DFT results

compound  space group  case  theory  average volume per atom [Å³/atom]  lab value
tetragonal NiFe2W  P4/mmm  at 7.5 GPa  PET-OMat-S (machine-learned potential)  11.4  -
carobbiite (KF)  -  -  PBEsol+D3(BJ)  17.8  volume 19.11 Å³/atom (diffraction)
tetragonal In4NAs2Sb  I-4  -  LDA  25.2  -
Ti2TaNbC4  P2/m  -  r2SCAN  10.7  -